Computed values

formula, symmetry, experiment, theory, result
VRh3, R-3m, VRh3 (Pm-3m): volume 13.55 Å³/atom (diffraction), HISS, average volume per atom 13.1 Å^3/atom
La3MnN, P4/mmm, -, HSE06 hybrid DFT, density of states within about 0.4 eV of the Fermi energy 0.614 states/eV per atom; spin polarization near the Fermi level -12.87 %; max. atomic spin moment m_s 4.746 Bohr magnetons
CaSnSeO6, P312, -, evGW0@PBEsol, theoretical bandgap 4.94 eV
SrInN, P4/nmm, -, r2SCAN meta-GGA, wavenumber of the lowest-lying optical phonon at the Brillouin zone centre (negative if imaginary) 84.74 1/cm